Calculated properties

| compound | space group | case | theory | mean atomic volume [Å³/atom] | measured |
|---|---|---|---|---|---|
| ZrGe2SiO8 | No. 5 | -3% biaxial strain in the (001) plane | SevenNet-l3i5 (machine-learned potential) | 17.4 | - |
| B2 RuAl | - | - | DFT (LDA) | 12.9 | volume 13.39 Å³/atom (diffraction) |
| NiAs-type AuSn | - | -1% uniaxial strain along [11-20] | DFT (r2SCAN) | 23.0 | unstrained AuSn (P63/mmc): volume 22.35 Å³/atom (diffraction) |
| RuCo2Si6 | No. 164 | - | DFT (r2SCAN) | 13.3 | - |